formula  symmetry  case  functional  remark  result  experimental value
Ta4CuAu2  Cmmm  -  PET-OMat-S (machine-learned potential)  -  formation energy 0.03 eV/atom  -
MnLi5  Cmmm  -  DFT (LDA)  not the ground state  net magnetic moment 0.67 μB/atom  -
Bi2O2Se  I4/mmm  under biaxial strain of +1.5% in the (110) plane  SCAN+rVV10  -  volume 18.8 Å³/atom  unstrained Bi2O2Se (I4/mmm): volume = 18.49 Å³/atom (diffraction)
MgB2S4  I4/m  -  DFT (LDA)  -  hole mass (harmonic mean over directions) 0.597 m_e  -
Lu2BrClI4  Pm  -  vdW-DF-cx  -  volume 34.4 Å³/atom  -
K3Sc3Se2STe3  Cm  +1.6% uniaxial strain along [100]  r²SCAN+SOC  -  theoretical smallest direct gap 1.454 eV  -
HfNb3O6  R-3  -  DFT-HSE06  -  lattice constant a 8.136 Å; lattice constant c 14.51 Å; density 6.629 g/cm³; mean distance to the nearest neighbour 2.044 Å  -
Ca2Rh3Ni2B4  Fmmm  -  DFT-PBEsol  -  density of states within about 0.4 eV of the Fermi level 0.309 states/eV per atom; shear modulus (Hill average) 81.50 GPa; Young's modulus (Hill average) 209.9 GPa; Poisson's ratio (Hill average) 0.288; longitudinal speed of sound in a polycrystal 6.444 km/s; transverse speed of sound in a polycrystal 3.517 km/s  -
ZrP2  P6/mmm  -  HISS  -  volume 16.0 Å³/atom  ZrP2 (Pnma): volume = 16.69 Å³/atom (diffraction)
Mn3Fe  Pm-3m  -  PET-OMAD-S (machine-learned potential)  -  shear modulus (Hill average) 124.2 GPa; Young's modulus (Hill average) 324.6 GPa; highest zone-centre vibration of the computed cell 221.3 cm⁻¹; energy of mixing from Fe and Mn in the Fm-3m structure -25.06 meV/atom; Poisson's ratio (Hill average) 0.306; longitudinal speed of sound in a polycrystal 7.049 km/s  -
Li2WOF5  Cm  -  AM05  -  density of states within about 0.2 eV of the Fermi level 0.583 states/eV per atom  -
VRh2Ni  P4/mmm  -  DFT-HSE06  -  lowest optical phonon at the zone centre (negative if imaginary) 125.5 cm⁻¹  -
LaYSbSe  P2/m  -  PET-OMat-S (machine-learned potential)  -  bulk modulus 62 GPa  -
CaSiN2  I-42d  at p = 15 GPa  DFT-PBEsol  without LO-TO splitting  highest zone-center phonon frequency 970 cm-1  -
B2 CoGa  Pm-3m  under uniaxial strain of +2% in the [001] direction  PET-OMAD-S (machine-learned potential)  -  volume 11.5 Å³/atom  unstrained CoGa (Pm-3m): volume = 11.98 Å³/atom (diffraction)
Ag2ZnSnS4  Pc  -0.75% biaxial strain in the (001) plane  DFT-HSE06  without LO-TO splitting  highest zone-center phonon frequency 361 cm-1  -